crystal & symmetry & case & experiment & method & remark & result \\
\hline
MnPt$_2$Ni$_9$ & P2/m & - & - & DFT (PBE) & - & density of states within about 0.4 eV of the Fermi level 1.316 states/eV per atom; spin polarisation near the Fermi level -40.46 %; largest spin moment on one atom 3.320 μB \\
(010)-oriented TaPtAl$_2$ surface & Pmc2$_1$ & 11.3 Å slab & - & DFT (PBEsol) & - & mean distance to the nearest neighbour 2.640 Å; distance between the film's outermost nuclei 9.699 Å; shortest distance between two atoms 2.567 Å \\
CdIn4As4S & R3m & (11-20) surface, 4.3 Å film & - & HSE06 hybrid DFT & - & ionization energy 5.59 eV \\
TaTi$_3$Si$_4$ & Pmmm & W-for-Ti substitution (site 2 of 3), 1 out of 12 & - & DFT (PBEsol) & - & substitution energy 1.09 eV \\
Ag2AlGaAs2I2 & C2 & (100) surface, 6.1 Å film & - & HSE06@PBE & - & electron affinity 3.36 eV \\
W$_3$Ge$_2$Si$_4$ & C2/m & - & - & DFT (PBE) & doubtful: it includes the strain energy of another functional's geometry & formation energy -0.11 eV/atom \\
hexagonal ReB2 & P63/mmc & C substituting for B, 1 in 16 & - & DFT (PBEsol) & doubtful & substitution energy 1.55 eV \\
YFeCoB$_2$ & I$\bar{4}$m2 & - & - & DFT (PBEsol) & - & volume 11.7 Å³/atom \\
1T-hafnium disulphide & - & - & band gap = 2.0 eV (indirect) & GLLB-SC & - & computed band gap 1.82 eV \\
Ge$_2$Si & I4/mmm & - & - & rev-vdW-DF2 & - & volume 18.6 Å³/atom \\
(010)-oriented orthorhombic lead dichloride surface & - & 6.7 Å slab & bulk PbCl2 (orthorhombic, Pnma): band gap = 4.86 eV (5 K, from n=1 and n=2 excitons, assumed hydrogenic, exciton series) & r2SCAN meta-GGA & - & computed band gap 3.25 eV \\
Ni6AlBi & P4/mmm, No. 123 & neutral Bi vacancy, pure-element reservoirs, 32-atom supercell & - & DFT (PBEsol) & - & formation energy 2.30 eV \\
cotunnite-type CaH2 & Pnma & Bi substituting for Ca, 1 in 8 & - & DFT (PBEsol) & - & substitution energy 4.34 eV \\
(100)-oriented ordered Hf$_{0.5}$Ti$_{0.5}$Si surface & Pmn2$_1$ & 7.4 Å slab & - & optB88-vdW & doubtful: it includes the strain energy of another functional's geometry & surface energy 1.99 J/m2 \\
ordered Hf$_{0.8}$Zr$_{0.2}$Se$_2$ & C2/m & - & - & r2SCAN+D3(BJ) & - & volume 25.2 Å³/atom \\
ScSb$_3$SeTe$_5$ & Cm & - & - & GLLB-SC & - & computed smallest direct gap 0.859 eV \\
double perovskite K$_2$AgSbCl$_6$ & - & - & - & DFT (PBE) & - & volume 30.5 Å³/atom \\
antimonselite (antimony(III) selenide) & - & two-dimensional crystal, 2 layers thick & - & rev-vdW-DF2 & - & hole mass (harmonic mean over directions) 0.727 m_e \\
TaWS$_2$Se$_2$ & P3m1 & Sb-for-Ta substitution, 1 out of 4 & - & PBE+D3(BJ) & - & lattice constant a 3.324 Å; lattice constant c 12.44 Å; mean distance from the doped site to its 6 nearest neighbours 2.674 Å; change in volume per atom 2.633 % \\
CdZn3S4 & P-43m & Al substituting for Zn, 1 in 12 & Cd0.25Zn0.75S (alloy, P63mc): band gap = 3.2 eV (film, optical absorption) & DFT (PBE) & - & computed widest gap near the Fermi level 1.627 eV; computed gap between filled and empty levels 0.000 eV \\
ordered W$_{0.5}$Mo$_{0.5}$S$_2$ & Cm & two-dimensional crystal, 2 layers thick & - & DFT-LDA & doubtful & electron affinity 4.44 eV \\
tetragonal AGS & - & - & volume = 21.15 Å³/atom (diffraction) & PET-OMAD-S+D3(BJ) (machine-learned potential) & - & volume 20.3 Å³/atom \\
zinc-blende Si$_{0.5}$Ge$_{0.5}$ & F$\bar{4}$3m & - & - & DFT (PBE) & doubtful: it includes the strain energy of another functional's geometry & formation energy 0.04 eV/atom \\
(11$\bar{2}$0)-oriented ScCuTe$_2$ surface & P3m1 & 6.4 Å slab & - & RPBE & - & ionization energy 4.64 eV \\
(11$\bar{2}$0)-oriented Ni$_2$Cu surface & P$\bar{3}$m1 & 6.3 Å slab & - & DFT (PBE) & - & surface energy 2.01 J/m2 \\
VMoN$_2$ & P$\bar{3}$m1 & neutral vanadium-on-Mo antisite defect, 36 atoms/cell & - & r2SCAN meta-GGA & - & density of states within about 0.4 eV of the Fermi level 0.453 states/eV per atom \\
(001)-oriented CoNi$_2$Si$_6$ surface & Immm & 22.7 Å slab & - & MACE-MPA-0 (machine-learned potential) & - & surface energy 1.33 J/m2 \\
Si$_3$CGe$_2$ & P3m1 & neutral C vacancy (4-fold site), 36 atoms per supercell, pure elements as reference & - & DFT (PBE) & - & formation energy -2.02 eV \\
GaAl2P2As & P1 & neutral P vacancy (site 2 of 4), 24-atom cell, from the pure elements & - & DFT-LDA & doubtful: it includes the strain energy of another functional's geometry & formation energy 3.96 eV \\
CdO & Fm-3m & P substituting for O, 1 in 16 & - & DFT (PBE) & - & density of states within about 0.4 eV of the Fermi level 0.169 states/eV per atom \\
ordered PbTe$_{0.25}$Se$_{0.75}$ & Pm$\bar{3}$m & neutral Cu in an interstitial position, 32 atoms per supercell, pure elements as reference & - & DFT (PBE) & doubtful: it includes the strain energy of another functional's geometry & formation energy 1.06 eV \\
Sc6AlInN8 & P2 & - & - & DFT-LDA & doubtful: it includes the strain energy of another functional's geometry & energy of mixing from Sc3InN4 and Sc3AlN4 in the P2/c structure 14.75 meV/atom \\